VPt₄Si₅ in P3m1 by HSE12s+SOC → theoretical band gap 0.00 eV
NiPd2CuSn4 in C2/m, +2.4% uniaxial strain along [001], other dimensions held by DFT (r2SCAN) → theoretical band gap 0.00 eV
ZrTaNbMoS₈ in Pmm2 by HSE06+D3(BJ) → theoretical band gap 0.00 eV
wolframite-type nickel(II) molybdate, magnetic configuration: parallel by DFT (PBEsol) (remark: doubtful: the gap is so narrow that the bands may be crossed or inverted) → theoretical band gap 0.08 eV [experimental value: NiMoO4 (P2/c): band gap 1.7 eV (polycrystal, 295 K, optical reflectance edge)]